Simulation summary

Calculations on Cu3AsSe4 (P-43m) (at 0.5 GPa) with PBEsol (remark: without LO-TO splitting) yield an ω_max(Γ) of 222 cm-1.

Calculations on tetragonal SiPtO4 (I4_1md, tetragonal) with PBEsol (remark: without LO-TO splitting) yield an ω_max(Γ) of 893 cm-1.

With PET-OMat-S (machine-learned potential), we obtain for tetragonal MoRuSi (I4mm, tetragonal) (remark: without LO-TO splitting) an ω_max(Γ) of 366 cm-1.

Calculations on IrAg7 (Fm-3m) (+3% biaxial strain in the (001) plane, other dimensions held) with r2SCAN (remark: without LO-TO splitting) yield an ω_max(Γ) of 158 cm-1.

Calculations on orthorhombic Ta2Nb2AsN3 (Pmm2, orthorhombic) (ε_biax = +1.6% in the (001) plane, all other strains zero) with PBEsol (remark: without LO-TO splitting) yield an ω_max(Γ) of 527 cm-1.

With PBEsol, we obtain for orthorhombic magnesium orthosilicate (Cmc2_1, orthorhombic) (biaxial ε∥ = -1.2%, (001) plane) (remark: without LO-TO splitting) an ω_max(Γ) of 876 cm-1. When unstrained Mg2SiO4 (Fd-3m) is measured, the highest zone-centre phonon is 834 cm⁻¹ (Raman).

With PBEsol, we obtain for tetragonal Ba5In (P4/mmm, tetragonal) (biaxial ε∥ = +1.2%, (100) plane) (remark: without LO-TO splitting) an ω_max(Γ) of 85 cm-1.

Calculations on tetragonal Sr2SH2 (I4/mmm, tetragonal) with PBEsol (remark: without LO-TO splitting) yield an ω_max(Γ) of 963 cm-1.

With rVV10, we obtain for trigonal TiZrSSe3 (P3m1, trigonal) (in the TiPtSSe3 lattice) (remark: without LO-TO splitting) an ω_max(Γ) of 324 cm-1.

Calculations on AlB3Sb3As (Pm) with PBEsol (remark: without LO-TO splitting) yield an ω_max(Γ) of 584 cm-1.

With LDA, we obtain for rhombohedral Ge2S3 (R-3, rhombohedral) (remark: doubtful: it relaxed to a cell whose proportions differ from the given one's by over 8%; without LO-TO splitting) an ω_max(Γ) of 293 cm-1.

With HSE06, we obtain for orthorhombic MoPt5 (Cmmm, orthorhombic) (remark: without LO-TO splitting) an ω_max(Γ) of 187 cm-1.

Calculations on trigonal GeSi5C5Sn (P3m1, trigonal) (biaxial ε∥ = -0.8%, (0001) plane) with r2SCAN (remark: without LO-TO splitting) yield an ω_max(Γ) of 885 cm-1.

Calculations on trigonal NbTiS3Te (P3m1, trigonal) with r²SCAN+D3(BJ) (remark: without LO-TO splitting) yield an ω_max(Γ) of 401 cm-1.

With r2SCAN, we obtain for tetragonal YCuMnGe2 (I-4m2, tetragonal) (remark: without LO-TO splitting) an ω_max(Γ) of 260 cm-1.

With PET-MAD-S 1.6 (machine-learned potential), we obtain for tetragonal Sn2Au4SbBi (I4/mmm, tetragonal) (remark: without LO-TO splitting) an ω_max(Γ) of 128 cm-1.